DFT results

[PBEsol] HfZrFe4 [P-6m2]: DOS near EF (about ±0.4 eV) = 0.994 states/eV per atom, spin polarization near the Fermi level = -7.92 %, maximum atom-resolved spin moment = 1.676 Bohr magnetons
[PBE] HfWN2 [P-6m2], (11-20) surface, 4.4 Å film: DOS near EF (about ±0.2 eV) = 0.811 states/eV per atom
[PBEsol] Zr2Ga [I4/mcm]: ΔHf = -0.5 eV atom⁻¹; vs measured: formation enthalpy = -160.2 kJ/mol, or -0.5535 eV/atom (powder, high-temperature direct synthesis calorimetry)
[PBE] HfTi2 [C2/m], (110) surface, film thickness 8.8 Å: avg. NN distance rNN = 2.765 Å, slab thickness between the outermost nuclei = 7.425 Å, shortest interatomic distance d_min = 2.648 Å
[PBEsol] HfTaSi [Pnma], (010) surface, 5.4 Å film: work function Φ = 3.8 eV
[PBE] β-Ge3N4 [P63/m], (0001) surface, 4.6 Å film: CBM depth below vacuum = 5.6 eV
[revPBE] MgCd4ZnS6 [P3m1], Cu_i (q = 0), 36-atom host supercell, chemical potentials taken from the elemental phases (remark: doubtful: it includes the strain energy of another functional's geometry): formation enthalpy = 2.5 eV
[r2SCAN] Hf2CSn MAX phase [P63/mmc], V_Hf (q = 0), 32-site supercell: DOS near EF (about ±0.4 eV) = 0.292 states/eV per atom
[r2SCAN] In2Al2AsSb3 [Pmm2], Cd_In (next to 2 As and 2 Sb), 1-in-8 replacement (remark: doubtful: it includes the strain energy of another functional's geometry): substitution energy = 0.7 eV
[PBEsol] InBNSb [R3m], C_N, 1-in-7 replacement: DOS near EF (about ±0.4 eV) = 0.121 states/eV per atom
[r2SCAN+rVV10] MoSSe [P63mc], 2D sheet, 3 ML: calculated smallest direct gap = 0.556 eV
[optB88-vdW] Cd4ZnS2Se3 [Imm2]: hole conductivity effective mass (directional harmonic mean) = 0.223 m0